Simulation summary

According to PET-OMat-S (machine-learned potential), GeSn5N8 [I-4] has a bulk modulus of 90 GPa.

At the LDA level, CdSe [F-43m] (on the lattice of CdS) shows a bulk modulus of 103 GPa. As measured, unstrained CdSe (P63mc) has a bulk modulus of 55 GPa.

At the MACE-MPA-0 (machine-learned potential) level, Mg3PbSe2Te2 [Cm, #8] shows a bulk modulus of 30 GPa.

According to PBE, AuInS2 [P3m1, #156] has a bulk modulus of 27 GPa.

At the SevenNet-0 (machine-learned potential) level, Ni3SbSi5 [P3m1, #156] shows a bulk modulus of 110 GPa.

According to MACE-MPA-0+D3(BJ) (machine-learned potential), Zn2SnGeO6 [R3] has a bulk modulus of 193 GPa.

At the PBE+D3(BJ) level, BiS3Sb [R3m, #160] shows a bulk modulus of 38 GPa.

At the PET-OMat-S (machine-learned potential) level, La2Li2PbSi2 [Cmc21, #36] shows a bulk modulus of 54 GPa.

According to PBE, rocksalt caesium chloride has a bulk modulus of 12 GPa. In the lab, CsCl (phase not stated) shows a bulk modulus of 18.2 GPa (adiabatic).

At the SevenNet-l3i5 (machine-learned potential) level, Na2HCl [R-3m] shows a bulk modulus of 23 GPa.

At the PET-OMAD-S (machine-learned potential) level, Cu2MgSe4Sn [C2/m, #12] (remark: doubtful: it relaxed to a cell whose proportions differ from the given one's by over 8%) shows a bulk modulus of 74 GPa.

At the SevenNet-l3i5+D3(BJ) (machine-learned potential) level, ordered CuIn0.5Al0.5O2 [P-3m1, #164] shows a bulk modulus of 151 GPa.

According to PET-OMat-S (machine-learned potential), ordered PtGe0.5Si0.5 [Pm, #6] has a bulk modulus of 147 GPa.

At the PET-OMat-S (machine-learned potential) level, ordered Mg0.5Cd0.5S0.625Se0.375 [R3m, #160] shows a bulk modulus of 50 GPa.

At the WC level, fcc palladium shows a bulk modulus of 204 GPa. In the lab, it shows a bulk modulus of 184 GPa (fcc).

At the PBEsol level, Al2AsBSb2 [P3m1, #156] shows a bulk modulus of 62 GPa.

At the r2SCAN level, NaCl-type cadmium monosulfide shows a bulk modulus of 82 GPa. Experiment gives CdS (P63mc) a bulk modulus of 59 GPa.

According to MACE-MPA-0 (machine-learned potential), AlC2Mn6Zn [P4/mmm, #123] has a bulk modulus of 158 GPa.

According to PBEsol, wurtzite zinc telluride [P63mc, #186] has a bulk modulus of 50 GPa. When ZnTe (zincblende, F-43m) is measured, the bulk modulus is 51 GPa.

At the Stillinger-Weber (force field) level, ordered Cd0.5Zn0.5S [R3m, #160] shows a bulk modulus of 79 GPa.

At the r2SCAN level, niobium(III) nitride (NbN) [I41md, #109] shows a bulk modulus of 331 GPa. As measured, NbN (hexagonal epsilon-NbN, P63/mmc) has a bulk modulus of 360 GPa (powder, synchrotron XRD in diamond-anvil cell).

At the r2SCAN+rVV10 level, Ba4Al2TaNbO12 [I4/mmm] shows a bulk modulus of 177 GPa.

According to PET-MAD-S 1.6 (machine-learned potential), CuPt-ordered InAlP2 [R3m] has a bulk modulus of 71 GPa.

According to PET-MAD-S 1.6 (machine-learned potential), cubic gallium(III) antimonide has a bulk modulus of 49 GPa. When it is measured, the bulk modulus is 56.9 GPa (zincblende, elastic constants).